Simulation summary

According to r2SCAN meta-GGA, ZnFe2S4 [I-4] has a largest atomic moment of 3.41 μB, a magnetisation of 0.00 T and a lead of parallel spins over the best other order of -495.6 meV per magnetic atom.

According to r2SCAN+rVV10, Cu1 Li3 Sr1 Te3(11$\bar{2}$0) surface [R3m, #160] has a surface energy of 0.51 J/m².

At the r2SCAN meta-GGA level, Al2 Ba1 O6 Te1 [P$\bar{1}$, #2] shows a volume of 14.7 Å³ per atom.

At the r2SCAN meta-GGA level, La6O8(O2) [P-1] shows an energy of formation of -3.45 eV per atom.

At the HSE06 hybrid DFT level, Ag2SnTe3 [Immm] shows a bulk modulus in HSE06 of 57 GPa, a shear modulus in HSE06 of 21 GPa and a Young's modulus in HSE06 of 56 GPa.

At the r2SCAN+rVV10 level, Ag3 Co3 Sb4 [C2/m, #12] shows a volume of 17.8 Å³ per atom.

According to r2SCAN meta-GGA, Mo1 Si2 Ti1 [Pmc2$_{1}$, #26] (ISPIN = 1) has a calculated band gap of 0.00 eV.

According to r2SCAN meta-GGA, the (111) surface of LiMnCoGe [F-43m] has a surface energy of 1.22 J/m².

At the r2SCAN meta-GGA level, OsIrB2 [P-6m2] shows a bulk modulus of 351 GPa.

According to r2SCAN meta-GGA, LiGaO2 [Pna21] has an energy of formation of -2.22 eV per atom.

According to r2SCAN meta-GGA, O5 Sn2 Ta1 Tl2 [P1, #1] has a volume of 19.7 Å³ per atom.

According to r2SCAN meta-GGA, CsPbBi [P212121] has a volume of 48.3 Å³ per atom.

According to r2SCAN meta-GGA, Ge2 O6 Tc1 [P2$_{1}$/c, #14] has a net moment of 0.00 μB per atom.

At the r2SCAN meta-GGA level, Fe1 Ti2 Zn3 [P6$_{3}$/mmc, #194] shows a volume of 14.4 Å³ per atom.

According to r2SCAN meta-GGA, Ba2 O6 Ru1 [C2/m, #12] has an energy of formation of -1.93 eV per atom.

According to r2SCAN meta-GGA, N3 Te1 Ti3 [P4/mmm, #123] (ISPIN = 1) has a volume of 12.8 Å³ per atom.

At the r2SCAN meta-GGA level, YOsAl [Imma] shows an energy of formation of -0.51 eV per atom.

According to r2SCAN+U, NiIn2GeO6 [P21/c] has a volume of 10.5 Å³ per atom.

According to r2SCAN meta-GGA, ZnGaAlAs2S [P3m1] has an energy of formation of -0.66 eV per atom.

At the r2SCAN+rVV10 level, Hg2Ru2O7 [Fd-3m] shows a calculated band gap of 0.07 eV.

At the r2SCAN+rVV10 level, rock-salt magnesium selenide [Fm$\bar{3}$m, #225] shows a volume of 20.3 Å³ per atom.

At the r2SCAN+U level, Mn4O5(OH)3 [Cm] shows a net moment of 1.00 μB per atom.

According to r2SCAN+rVV10, Mn1 P5 Sc3 Ti1 [P4/nmm, #129] has a largest atomic moment of 3.08 μB, a magnetisation of 0.00 T, a size of the spin polarisation at Fermi level of 0.00 % and a lead of parallel spins over the best other order of -199 meV per magnetic atom.

According to r2SCAN meta-GGA, C3 N4 Ti8 [C2/m, #12] has a volume of 10.4 Å³ per atom.

According to r2SCAN meta-GGA, HfGe3 [I4/mmm] has a net moment of 0.00 μB per atom.

At the r2SCAN+rVV10 level, Y3RuSb4 [P4/nmm] shows a net moment of 0.00 μB per atom.

At the r2SCAN meta-GGA level, Ga2TaO5 [I4/m] shows a net moment of 0.00 μB per atom.

According to r2SCAN meta-GGA, Al1 B2 Fe2 [Pbam, #55] has a volume of 8.9 Å³ per atom. When Al1 B2 Fe2 (Cmmm) is measured, the volume is 9.28 Å³/atom (diffraction).

According to r2SCAN meta-GGA, Fe1 Mg1 Te2 [P$\bar{3}$m1, #164] has a bulk modulus of 55 GPa.

At the r2SCAN meta-GGA level, HfSi2N4 [C2/c] shows a density of 6.09 g/cm³ and a cohesive energy of 6.35 eV/atom.

At the r2SCAN meta-GGA level, Co6 In1 N3 [Cmmm, #65] shows a volume of 16.3 Å³ per atom.

At the r2SCAN meta-GGA level, Be2 Fe5 Si1 [I4/mcm, #140] shows a largest atomic moment of 2.57 μB, a magnetisation of 1.63 T, a size of the spin polarisation at Fermi level of 8 % and a lead of parallel spins over the best other order of 118.4 meV per magnetic atom.